MS2 predicts that a (0001)-oriented film of Ge₃N₄ (thickness of about 8 Å, with substitution of the outermost N by P) has an electron affinity of 4.64 eV. DFT-r2SCAN gives Hf₂PdSi₂ in P4/mbm a lattice constant a of 6.400 Å and a lattice constant c of 3.997 Å. DFT-r2SCAN gives a neutral copper monovacancy (VCu) in KH₃Cu₂Se₂O₁₀ in C2/m (36 atoms per supercell) a net spin moment of the cell of 1 μB and a largest spin moment on one atom of 0.745 μB. BEEF-vdW gives the (100) surface of Ti2Co in I4/mmm (11.8 Å film) (remark: doubtful: it includes the strain energy of another functional's geometry) a surface energy of 2.44 J/m². optB88-vdW predicts that ordered In₀.₅Al₀.₅P in Aem2 has a computed widest gap near the Fermi level of 1.628 eV and a computed gap between filled and empty levels of 1.628 eV. As measured, In0.5Al0.5P (alloy, F-43m) has a smallest direct gap of 2.69 eV (film, 5 K). DFT-r2SCAN gives a neutral platinum-on-vanadium antisite defect (Pt_V) (site 2 of 5) in V₁₂Pt₃As in Pmmm (32 atoms per supercell) a mean outward shift of the defect site's first shell of neighbours of 0.028 Å and a largest shift of a host atom of 0.129 Å. AM05 predicts that TiTa₂B₄ in Immm has a density of states within about 0.4 eV of the Fermi level of 0.191 states/eV per atom. DFT-r2SCAN gives a neutral yttrium monovacancy (VY) in K₂YSbTe₄ in P2/m (32 atoms per supercell) a mean outward shift of the defect site's first shell of neighbours of 0.049 Å and a largest shift of a host atom of 0.181 Å. r2SCAN+SOC predicts that the (110) surface plane of TiRhCu in I4mm (film thickness 6.7 Å) has a density of states within about 0.2 eV of the Fermi level of 0.759 states/eV per atom. DFT-HSE06 gives orthorhombic MnAl₆ a density of states within about 0.4 eV of the Fermi level of 0.216 states/eV per atom. rVV10 gives a 2D sheet of ordered Sn₀.₅Ge₀.₅SSe in P2₁/m (number of layers: 1) (remark: doubtful) an electron effective mass of 0.38 electron masses. GAM gives substitutional titanium on the hafnium site (TiHf) in HfNi₂ZnAl₄ in I4/mmm (1 in every 4 substituted) a density of states within about 0.4 eV of the Fermi level of 0.391 states/eV per atom. r2SCAN+D3(BJ)-ATM gives the (010) surface of Ag2SiTe3 in Cc (13.3 Å film) a surface energy of 0.37 J/m². DFT-r2SCAN gives substitutional gold on the germanium site (AuGe) in MgGeO₃ ilmenite (1 in every 14 substituted) a lattice constant a of 4.973 Å, a lattice constant c of 13.76 Å, a mean distance from the doped site to its 6 nearest neighbours of 2.069 Å and a change in volume per atom of 1.297 %. r2SCAN+SOC gives a neutral Ba-on-Ca antisite (next to 4 Ba, 6 Ca and 2 Sr) in Ba3Sr3Ca8 in P-1 (28-atom cell, from the pure elements) (remark: doubtful: it includes the strain energy of another functional's geometry) a formation energy of 0.10 eV. DFT-HSE06 predicts that the (001) surface of Hf2Zn3 in Cmcm (4.2 Å film) has a density of states within about 0.2 eV of the Fermi level of 0.927 states/eV per atom. HSE12s+SOC gives the (110) surface plane of Ta₃MoSi₂ in Fmm2 (film thickness 4.3 Å) a computed band gap of 0.00 eV. DFT-PBEsol gives Ti₂V₂N in P4/mmm (remark: doubtful: the cell and its end members may not have kept one structure) an energy of mixing from Ti4N and V4N in the Pm-3m structure of -6.013 meV/atom. DFT-PBEsol gives the (10-10) surface plane of Y₆Ga₂Al in P-62m (film thickness 13.5 Å) a computed band gap of 0.00 eV. DFT-HSE06 predicts that substitutional ruthenium on the zinc site (RuZn) in chalcopyrite ZnSnP₂ (1 in every 8 substituted) has a computed widest gap near the Fermi level of 0.633 eV and a computed gap between filled and empty levels of 0.000 eV. Measurements on undoped ZnSnP2 (chalcopyrite, I-42d) find a band gap of 1.66 eV (at Γ). HSE12s gives the (001) surface plane of ScPdIn₂ in Cmcm (film thickness 10.9 Å) (remark: doubtful: it includes the strain energy of another functional's geometry) a surface energy of 1.35 J/m². SCAN+rVV10 predicts that ZrMoN in P4/nmm has a density of states within about 0.2 eV of the Fermi level of 0.389 states/eV per atom. DFT-r2SCAN predicts that the (100) surface of FeCoGa in I4mm (7.1 Å film) has a work function of 3.86 eV. DFT-r2SCAN predicts that Y₃Cu₄Si₄ in Immm has a formation energy of -0.69 eV per atom. optB88-vdW gives the (100) surface of AuSn5Sb4 in I4/mmm (4.2 Å film) a work function of 4.57 eV. DFT-r2SCAN gives the (001) surface plane of Ni₄Au₂Si₇ in C2/m (film thickness 7.5 Å) a density of states within about 0.2 eV of the Fermi level of 0.461 states/eV per atom. HISS+SOC gives the (010) surface plane of ordered Mg₀.₄Zn₀.₆S₀.₈Se₀.₂ in Cm (film thickness 7.8 Å) a computed band gap of 4.21 eV. DFT-r2SCAN gives substitutional silicon on the aluminum site (SiAl) (site 2 of 5) in NbWAl₁₀ in P312 (1 in every 40 substituted) a density of states within about 0.4 eV of the Fermi level of 0.272 states/eV per atom. DFT-r2SCAN gives substitutional titanium on the tantalum site (TiTa) in Zr₂TaMoC₄ in P1 (1 in every 4 substituted) (remark: doubtful: the cells may differ in a second way, such as a distortion that only some of them made, so their differences needn't come from the stated change) a density of states within about 0.4 eV of the Fermi level of 0.320 states/eV per atom. DFT-HSE06 gives MnCO₃ in P2/c (remark: not the ground state) a computed band gap of 4.91 eV. DFT-PBEsol predicts that Mg₄BiSbP₂O₁₂ in Amm2 (remark: doubtful) has a hole mass (harmonic mean over directions) of 2.740 m_e. MS2 predicts that a neutral actinium monovacancy (VAc) in MgAc₂O₄ in I4/mmm (35 atoms per supercell) has a net spin moment of the cell of 2.986 μB and a largest spin moment on one atom of 0.298 μB.